## Ti3MoSe8 [P-6m2]
GFN1-xTB (tight binding) results
remark: doubtful: it relaxed to a cell whose proportions differ from the given one's by over 8%
theoretical energy band gap: 0.00 eV

## ordered ZnS0.6Se0.2Te0.2 [R3m]
PBEsol results
remark: doubtful: the gap is so narrow that the bands may be inverted
hole conductivity effective mass (directional harmonic mean): 0.234 m_0

## NbW3 [P4/mmm]
SevenNet-0 (machine-learned potential) results
atomic volume: 16.6 Å^3/atom

## ordered Sc0.5In0.5N [C2/m], -0.8% [001] uniaxial strain
PBE results
theoretical energy band gap: 1.18 eV

## Co2PtNiGe8 [C2/m], +1.6% equibiaxial strain in (001), other strain components zero
r²SCAN results
DOS near E_F (about ±0.4 eV): 0.314 states/eV per atom
strain-induced change in total energy: 6.596 meV atom⁻¹
avg. in-plane stress (+ = tension): 4.292 GPa

## CuFe5Se6 [P-3m1], -3% uniaxial deformation along [11-20], cell otherwise fixed
PBEsol results
DOS near E_F (about ±0.4 eV): 0.937 states/eV per atom
spin polarisation in the vicinity of the Fermi level: -16.87 %
maximum spin magnetic moment on a single atom: 1.903 μB
strain-induced change in total energy: 7.791 meV atom⁻¹
σ_uniaxial (tensile > 0): -5.699 GPa

## CdIn [Pmmn], -3% biaxial strain in the (001) plane
PBE results
DOS near E_F (about ±0.2 eV): 0.422 states/eV per atom

## aluminum orthotantalate [P-4m2]
PBE results
atomic volume: 10.0 Å^3/atom
experiment: AlTaO4 (C2/m): volume = 11.73 Å³/atom (diffraction)

## ordered NiS0.5Se0.5 [R-3m]
vdW-DF results
incompressibility: 108 GPa

## boron monoarsenide [P-6m2]
LDA results
remark: doubtful: it includes the strain energy of another functional's geometry
ΔE_f: 0.43 eV atom⁻¹

## ε-iron monosilicide [P213], +2% (111) biaxial strain
PBE results
remark: without LO-TO splitting
ω_max(Γ): 461 cm⁻¹
experiment: unstrained FeSi (cubic B20, P213): highest zone-centre phonon = 454 cm⁻¹ (single crystal, 4 K, far-infrared reflectivity)

## CaH2O2 [P-3m1], +1.5% biaxial strain in the (0001) plane
PBE+D3(BJ) results
a-axis length: 3.642 Å
unit-cell edge length c: 4.717 Å
density: 2.271 g/cm^3
mean distance to the closest neighbouring atom: 1.256 Å
shortest H–neighbor distance in the first coordination shell: 0.974 Å
maximum distance from H to its first-shell neighbors: 0.974 Å
experiment: unstrained CaH2O2 (portlandite, P-3m1): a = 3.592, c = 4.906 Å, density = 2.23 g/cm³

## BiTaN2Cl2 [Cmmm]
SevenNet-l3i5 (machine-learned potential) results
G_H: 40.89 GPa
VRH Young's modulus: 109.2 GPa

## Hf2WPtSi4 [Pm]
PBE results
mean distance between the Hf site and its first-shell neighbors: 2.882 Å

## HfGeSi2O8 [Pm]
optB86b-vdW results
theoretical energy band gap: 2.01 eV

## YGa3 [Pm-3m]
PBE results
ν_H: 0.266
polycrystalline longitudinal sound velocity: 4.278 km s⁻¹
polycrystalline transverse sound velocity: 2.415 km s⁻¹
Debye temperature (elastic): 296.0 K

## YScSi2O7 [C2]
r²SCAN results
average electronic part of the relative permittivity: 3.224
n_avg (long-wavelength limit, mean over directions): 1.796

## ordered CdSnAs0.5P1.5 [Pc]
PBEsol results
remark: doubtful: it includes the strain energy of another functional's geometry
energy per atom referenced to the C2 atomic arrangement: 26.67 meV atom⁻¹

## B3Nb3N8 [P-6]
PET-OMAD-S (machine-learned potential) results
atomic volume: 11.0 Å^3/atom

## WSSe, sheet, +1.5% biaxial strain in its plane
PBEsol results
lowest optical phonon frequency at Γ (imaginary shown as negative): 200.6 cm⁻¹

## MnNiP2S6 [C2], -1.2% (001) biaxial strain
vdW-DF-C09 results
magnetic moment: 0.30 μ_B/atom

## ordered Ba0.5Sr0.5HfO3 [P4/mmm], +2% [110] uniaxial strain
LDA results
remark: doubtful: the cells may differ in a second way, such as a distortion that only some of them made, so their differences needn't come from the stated change
theoretical energy band gap: 3.37 eV

## Mn3AlC [Pm-3m], non-spin-polarized
LDA results
remark: doubtful: it includes the strain energy of another functional's geometry
total energy relative to the ferromagnetically initialized calculation: 129.4 meV per Mn atom

## α-lithium aluminium oxide [R-3m], +1% [0001] uniaxial strain
rigid-ion Morse (force field) results
strain-induced change in total energy: 0.614 meV atom⁻¹
σ_uniaxial (tensile > 0): 2.463 GPa